{"compound": "Bi2S3", "space_group": "R-3c", "system": "uniaxial ε_[0001] = +1.6%, ε⊥ = 0", "method": "rSCAN", "computed band gap [eV]": 1.25, "measured": "unstrained Bi2S3 (orthorhombic, Pnma): band gap 1.3 eV"}
{"compound": "Pb2CdS3", "space_group": "Immm", "system": "+4.5% (001) biaxial strain, out-of-plane dimension fixed", "method": "r2SCAN", "computed band gap [eV]": 0.93}
{"compound": "SnO", "space_group": "Pmn21", "system": "shear strain of +0.75% between the [100] and [010] directions", "method": "HISS", "computed band gap [eV]": 2.40, "measured": "unstrained SnO (P4/nmm): band gap 0.7 eV (indirect, approximate)"}
{"compound": "ScZrN", "space_group": "P-6m2", "system": "+0.75% biaxial strain in the (11-20) plane", "method": "HSE06", "computed band gap [eV]": 0.00}
{"compound": "CaCd5As4", "space_group": "P-3m1", "system": "cell parameters taken from CaMg5As4", "method": "r2SCAN", "computed band gap [eV]": 0.00}
{"compound": "HFeO2", "space_group": "P1", "method": "HSE06", "computed band gap [eV]": 3.39}
{"compound": "CsNa2CuO2", "space_group": "I4/mmm", "method": "PBEsol", "computed band gap [eV]": 1.83}
{"compound": "La2CuAl3", "space_group": "P3m1", "method": "HSE06", "computed band gap [eV]": 0.00}